First-principles data

Experiment gives CuBr2 (C2/m) a volume of 25.58 Å³/atom (293 K, diffraction). HSE06+D3 gives CuBr₂ (space group C2/m, #12) an atomic volume of 24 Å³/atom. r2SCAN predicts that LaPmO₃ (space group Cm, #8) has an atomic volume of 16 Å³/atom. r2SCAN predicts that Ruddlesden-Popper Sr₂FeO₄ has an atomic volume of 13 Å³/atom. r2SCAN predicts that KVF6 (space group Fm-3m) has an atomic volume of 22 Å³/atom. In experiments on TlBF4 (Pnma), the volume is 16.17 Å³/atom (diffraction). PBE predicts that TlBF₄ (space group I4₁/amd, #141) has an atomic volume of 17 Å³/atom. PBE gives GdPtZn (space group Pnma, #62) an atomic volume of 20 Å³/atom. r2SCAN predicts that NiBe₇B (space group R3m, #160) has an atomic volume of 8 Å³/atom. r2SCAN+U predicts that Al₂TiVO₆ (space group P1, #1) has an atomic volume of 9 Å³/atom. Measurements on CdSiO3 (P21/c) find a volume of 12.62 Å³/atom (293 K, diffraction). r2SCAN predicts that CdSiO₃ (space group R-3, #148) has an atomic volume of 10 Å³/atom. HSE06 gives Ba8Mn13Pd3O40 (space group P2/m) an atomic volume of 13 Å³/atom. r2SCAN+rVV10 gives TiSCl (space group Pmmn, #59) an atomic volume of 20 Å³/atom. r2SCAN predicts that EuNi₅H₃ (space group P6mm, #183) has an atomic volume of 10 Å³/atom. PBE0 predicts that LiLuO2 (space group P3m1) has an atomic volume of 12 Å³/atom. r2SCAN predicts that LiScZrO₄ (space group Pmc2₁, #26) has an atomic volume of 12 Å³/atom. r2SCAN+rVV10 predicts that K3AsS4 (space group Pnma) has an atomic volume of 28 Å³/atom. In experiments on CoO2 (Cm), the volume is 10.12 Å³/atom (diffraction). r2SCAN predicts that CoO2 (space group I4/m) has an atomic volume of 10 Å³/atom. HSEsol predicts that MgS₂ (space group P-42₁m, #113) has an atomic volume of 19 Å³/atom. r2SCAN+U predicts that Gd₆WO₁₂ (space group R-3, #148) has an atomic volume of 14 Å³/atom. vdW-DF-cx gives Sm(OH)S·2H₂O (space group Cm, #8) an atomic volume of 11 Å³/atom. r2SCAN gives Ag3BiCl6 (space group C2/m) an atomic volume of 25 Å³/atom. Experimentally, ZrPt3 (Pm-3m) has a volume of 15.88 Å³/atom (diffraction). PBE gives ZrPt₃ (space group P6₃/mmc, #194) an atomic volume of 17 Å³/atom. r2SCAN+rVV10 gives Tl4BrCl3 (space group Pmmm) an atomic volume of 28 Å³/atom. In the lab, RbI (Fm-3m) shows a volume of 49.47 Å³/atom (diffraction). rev-vdW-DF2 predicts that RbI (space group I4/mcm, #140) has an atomic volume of 69 Å³/atom. r2SCAN+rVV10 predicts that K₂CoO₂ (space group Pnma, #62) has an atomic volume of 18 Å³/atom.